Calculated properties

According to HSE, monoclinic Ga₇BN₈ in Cm has an atomic volume of 10.6 Å3/atom.
At the r²SCAN level, tetragonal Mg₂Cr₈Ir₄Pd₉Ag in P4/mmm shows an atomic volume of 14.5 Å3/atom.
According to r2SCAN+rVV10, WTe4O5F20 in P-1 has an atomic volume of 14.9 Å3/atom.
According to r²SCAN, tetragonal Mn₁₁Co₃Au₆ in P4mm has an atomic volume of 14.8 Å3/atom.
At the r²SCAN level, triclinic Na₃Ge₃TaSi₂O₁₄ in P1 shows an atomic volume of 12.4 Å3/atom.
At the r²SCAN level, trigonal Pt₈Hg in P-3m1 shows an atomic volume of 15.7 Å3/atom.
At the GGA-PBEsol level, SrSO4 in Ia-3d shows an atomic volume of 14.1 Å3/atom. Experiment gives SrSO4 (Pnma) a volume of 12.78 Å³/atom (diffraction).
At the r²SCAN level, rhombohedral Ti₃B₄C₂ in R-3m shows an atomic volume of 9.2 Å3/atom.
According to HSE, monoclinic Co₇AuAs₁₆O₄₈ in C2/m has an atomic volume of 10.1 Å3/atom.
At the r²SCAN level, TiGa2Al2 in Cmcm shows an atomic volume of 15.8 Å3/atom.
According to r2SCAN+rVV10, rhombohedral Rh₈CdZn₇Sb₈ in R-3m has an atomic volume of 18.4 Å3/atom.
According to r²SCAN, C40 VSi₂ in P6₂22 has an atomic volume of 12.5 Å3/atom. In the lab, it shows a volume of 12.82 Å³/atom (diffraction).
At the r2SCAN+rVV10 level, Na6HgTe3 in I4/mmm shows an atomic volume of 29.8 Å3/atom.
According to r2SCAN+rVV10, tetragonal CuPS₃ in P4₂/mnm has an atomic volume of 25.8 Å3/atom.
At the r²SCAN level, tetragonal Ni₃RhPt₂ in P4/mmm shows an atomic volume of 12.9 Å3/atom.
At the r²SCAN level, rhombohedral LiLuO₂ in R-3m shows an atomic volume of 11.5 Å3/atom.
According to r²SCAN, cubic Tl₄Cu₃CdF₁₂ in Im-3 has an atomic volume of 14.8 Å3/atom.
According to r2SCAN+rVV10, triclinic InClF₂ in P-1 has an atomic volume of 20.0 Å3/atom.
According to r²SCAN, orthorhombic Pt₂ZnO in Cmcm (no spin) has an atomic volume of 13.1 Å3/atom.
At the r2SCAN+rVV10 level, hexagonal In₂N in P6₃mc shows an atomic volume of 17.0 Å3/atom.
At the r²SCAN level, rhombohedral LiNi₁₆Si₂₄Te₈ in R-3m shows an atomic volume of 16.2 Å3/atom.
According to r²SCAN, hexagonal CaZn₃Al₂ in P6/mmm has an atomic volume of 18.1 Å3/atom.
At the r²SCAN level, Ca11CdO12 in P4/mmm shows an atomic volume of 13.7 Å3/atom.
At the r²SCAN level, rhombohedral Ta₃B₂C₂ in R-3m shows an atomic volume of 10.2 Å3/atom.